Calculated properties

| formula | space group | case | experimental value | functional | remark | volume [Å³/atom] |
|---|---|---|---|---|---|---|
| VSeTe | P3m1 | - | - | r2SCAN+rVV10 | doubtful | 23.2 |
| BrFGe | C2/m | - | - | optB88-vdW | - | 23.8 |
| Mg$_8$S$_3$Se$_4$Te | P4/mmm | - | - | DFT (r2SCAN) | - | 20.2 |
| cadmium tin zinc selenide (Cd$_3$SnZnSe$_5$) | R3m | - | - | DFT-PBEsol | - | 22.2 |
| V-Cu-Os compound V$_5$CuOs$_4$ | P4/mmm | - | - | DFT (r2SCAN) | - | 13.3 |
| aluminum indium nitride (Al$_3$InN$_4$) | Pm$\bar{3}$m | - | - | DFT-PBEsol | - | 9.6 |
| K2SF2Cl4 | I4/mmm | - | - | TPSS | - | 25.2 |
| SrPb5Se6 | C2/m | - | - | PET-OMat-S (machine-learned potential) | - | 30.3 |
| Na2TeF6 | P-31m | P-31m order with 33% unlike pairs | - | PET-MAD-S 1.6+D3(BJ) (machine-learned potential) | - | 12.4 |
| potassium copper selenide (KCuSe) | P6$_3$/mmc | - | volume 24.06 Å³/atom (diffraction) | PET-MAD-S 1.6 (machine-learned potential) | - | 24.3 |
| gold indium antimonide (Au$_6$InSb) | Pmm2 | +3% uniaxial strain parallel to [100] | - | DFT-PBEsol | - | 18.5 |
| Co-Ni compound Co$_3$Ni$_2$ | P4/mmm | - | - | optB88-vdW | - | 10.8 |